Calculated properties

CSi₅ [Imm2] / PET-OMAD-S (machine-learned potential) / volume per atom: 16 Å³ per atom
Ba₂SrO₃ [P3̄m1] / HSE12 / theoretical direct gap E_g,dir: 4.189 eV
PtNiS4 [P2/m] / rVV10 (remark: without LO-TO splitting) / highest optical phonon frequency at Γ: 334 cm⁻¹
AgLaCuGa₂ [I4̄m2] / PBEsol / formation energy from the elements: -0.4 eV atom⁻¹
In₄NP₃ [P3m1] / PBEsol / formation energy from the elements: 0.0 eV atom⁻¹
MgHgS2 [R-3m], -0.5% biaxial strain in the (0001) plane / r2SCAN / volume per atom: 24 Å³ per atom
cobalt monoxide [P4₂/mmc], same cell size and shape as CrO / r2SCAN (remark: doubtful: the cells may be in different spin or electronic states, so their differences needn't come from the stated change; without LO-TO splitting) / highest optical phonon frequency at Γ: 574 cm⁻¹ [experiment: unstrained CoO (distorted rocksalt, antiferromagnetic, Fm-3m): highest zone-centre phonon = 363.1 cm⁻¹ (single crystal, 8 K, infrared reflectivity)]
Sr₄TeSe₃ [Pmmm] / PBEsol / polycrystalline transverse sound velocity: 2.386 km/s / Debye temperature from elastic constants: 249.7 K
HfTi₂SiC₄ [P3m1], (0001) biaxial strain, ε = +0.8% / TM / theoretical E_g: 0.8 eV
NaCu2PSeS3 [Cm] / PBEsol+U (remark: doubtful) / CBM effective mass: 0.24 m₀
Cu2HgSnSe3Te [Cm], -1.5% biaxial strain in the (010) plane, other dimensions held / rVV10 / density of states within about 0.2 eV of the Fermi energy: 0.083 states/eV per atom
ScNi4Cu [F-43m], at 2 GPa / LDA / volume per atom: 12 Å³ per atom
Sn₅Se₇ [C2/m] / PBEsol / volume per atom: 26 Å³ per atom
Hg2CuTi-type Ti₂CoSi / r2SCAN / mass per unit volume: 5.658 g cm⁻³ / ⟨d_NN⟩: 2.592 Å / length of lattice vector a: 5.987 Å / mean distance between the silicon site and the 8 closest atoms: 2.592 Å
T′-La2CuO4 [I4/mmm], -1.5% biaxial strain in the (100) plane / HSE06 / density of states within about 0.2 eV of the Fermi energy: 0.085 states/eV per atom / energy difference ΔE with respect to the unstrained lattice: 4.404 meV/atom / mean in-plane normal stress in the tension-positive convention: -3.292 GPa
AuInSb₂ [Pmm2] / HSE06 (remark: doubtful: it relaxed to a cell whose proportions differ from the given one's by over 8%) / density of states within about 0.2 eV of the Fermi energy: 0.313 states/eV per atom / mean Fermi speed: 10.41 10⁵ m/s